Rb₂AgBr₃ [Pnma, No. 62] / r2SCAN+rVV10 / electron density-of-states effective mass: 0.37 m_e / smallest principal value of the conduction-band effective mass tensor: 0.31 m_e / maximum directional electron effective mass: 0.43 m_e / vertical energy gap from the conduction band edge to the next band up: 0.72 eV / hole density-of-states effective mass: 9.02 m_e / lowest hole effective mass in any crystal direction: 3.11 m_e
K₄H₃(OH) [R3m, No. 160] / rev-vdW-DF2 / magnetic moment per atom: 0.00 μB/atom
Sr₂Mg₃Zn [P6₃/mmc, No. 194] / r2SCAN, from the optical spectrum / Drude plasma frequency: 3.32 eV
Se (elemental selenium) [Pbca, No. 61] / rev-vdW-DF2 / computed min. direct gap: 0.66 eV; vs lab value: Se (P3221): smallest direct gap 1.95 eV (at an unstated temperature)
AgNO₃ (silver(I) nitrate) [C2/c, No. 15] / r2SCAN+rVV10 / enthalpy of formation: -0.32 eV/atom; vs lab value: AgNO3 (Pbca): formation enthalpy -29.4 kcal/mol (291 K)
Zr₂I₃Cl [Pmn2₁, No. 31] / HSE06 with spin-orbit coupling / computed band-gap energy: 0.84 eV
AuCl (gold monochloride) [Cmme, No. 67] / HSE06 hybrid DFT / computed band-gap energy: 2.81 eV
CuScO₂ (copper scandium oxide) [R-3m, No. 166], temperature: 300, grain: 20 / Boltzmann equation in PET-MAD, on a structure that the potential relaxed and DFT didn't / average κL at room temperature (MLIP, BTE): 22.79 W/mK / MLIP-BTE lattice thermal conductivity κL in the best-conducting direction at room temperature: 32.43 W/mK / smallest principal value of the MLIP-based BTE lattice thermal conductivity tensor at room temperature: 17.97 W/mK / ratio of largest to smallest principal lattice thermal conductivity at room temperature from the phonon Boltzmann equation with a machine-learnt potential: 1.80 / isotropic average of κl at room temperature in the absence of isotopic disorder (MLFF-based Boltzmann transport calculation): 23.23 W/mK / mean ratio of phonon linewidth to phonon frequency at room temperature from the Boltzmann equation with MLIP force constants: 1.4 %
Li₃Lu₂Te₄ [R-3m, No. 166] / r2SCAN meta-GGA / enthalpy of formation: -1.29 eV/atom
Ba₂Pd₃Ag [P6₃/mmc, No. 194] / a learned potential, which relaxed it where DFT didn't / volume after relaxation with a machine-learning potential only: 21.79 Å3/atom / formation energy from geometry optimization with a machine learning interatomic potential alone: -0.520 eV/atom / ML-potential energy above competing phases at the potential's own optimised structure: 38 meV atom⁻¹
elpasolite Cs₂LiCeCl₆ / r2SCAN+rVV10 (remark: the magnetic order is undecided) / magnetic moment per atom: 0.10 μB/atom
P₂S₂BrCl [Pmn2₁, No. 31] / r2SCAN+D4 / density ρ: 2.36 g/cc